## SnSiGe2 (#122)
GGA-PBEsol results
volume: 24.5 Å³ per atom

## α-cristobalite SiO2 (P43212)
GGA-PBEsol results
volume: 12.7 Å³ per atom
experiment: volume = 14.35 Å³/atom (diffraction)

## SnGeTe4 (#164)
vdW-DF-C09 results
volume: 29.6 Å³ per atom

## MgCdZn2O4 (#6)
SCAN results
volume: 12.7 Å³ per atom

## Na3SbAs2Cl2 (#42), at 3 GPa
GGA-PBEsol results
volume: 21.5 Å³ per atom

## In2GaAs3 (#156), P3m1 order with 33% unlike pairs
LDA results
volume: 25.8 Å³ per atom

## Ru3Ni (#47), +2% biaxial strain in the (001) plane
MACE-MPA-0 (machine-learned potential) results
volume: 13.6 Å³ per atom

## SnSi3C4 (#156), +1% biaxial strain in the (0001) plane
vdW-DF-cx results
volume: 12.2 Å³ per atom

## TiNbAl6 (#12), +1% biaxial strain in the (100) plane
rev-vdW-DF2 results
volume: 16.2 Å³ per atom

## Ba2ZnMoO6 (Fm-3m)
RPBE results
volume: 14.1 Å³ per atom

## cubic perovskite CaSnO3 (Pm-3m), at 4 GPa
GGA-PBEsol results
volume: 12.8 Å³ per atom
experiment: CaSnO3 (Pm-3m) at ambient pressure: volume = 10.97 Å³/atom (diffraction)

## CuGaBr4 (#12)
MACE-MPA-0+D3(BJ) (machine-learned potential) results
volume: 24.9 Å³ per atom

## W2MoSi6 (C222), -0.5% uniaxial strain along [001]
optB88-vdW results
volume: 13.7 Å³ per atom

## hedenbergite (CaFeSi2O6), +1% biaxial strain in the (100) plane
PET-OMat-S (machine-learned potential) results
volume: 11.9 Å³ per atom
experiment: unstrained CaFeSi2O6 (C2/c): volume = 11.35 Å³/atom (diffraction)

## Co (#225)
MACE-MPA-0 (machine-learned potential) results
volume: 10.9 Å³ per atom
experiment: volume = 11.17 Å³/atom (diffraction)

## TiNb3O8 (Immm), at 16 GPa
revPBE results
volume: 11.1 Å³ per atom

## β-Si3N4, at 4 GPa
WC results
volume: 10.4 Å³ per atom
experiment: Si3N4 (P63/m) at ambient pressure: volume = 10.39 Å³/atom (150 K, diffraction)

## hexagonal diamond Si (P63/mmc), -2.25% biaxial strain in the (0001) plane
GGA-PBEsol results
volume: 19.3 Å³ per atom
experiment: unstrained Si (Fd-3m): volume = 20.02 Å³/atom (298 K, diffraction)

## Cu2AlGaS4 (#164)
r²SCAN results
volume: 18.9 Å³ per atom

## TaNb3Co8 (R3m)
GGA-PBE results
volume: 12.6 Å³ per atom

## HgZnTe2 (P3m1)
SevenNet-l3i5 (machine-learned potential) results
volume: 33.1 Å³ per atom

## cubic SrRuO3 (#221)
MACE-MPA-0 (machine-learned potential) results
volume: 12.6 Å³ per atom
experiment: SrRuO3 (Pnma): volume = 12.08 Å³/atom (diffraction)

## HfTiNi6 (#187)
GGA-PBE results
volume: 12.3 Å³ per atom

## Ni7Zn3Ga4 (#146)
GGA-PBE results
volume: 12.4 Å³ per atom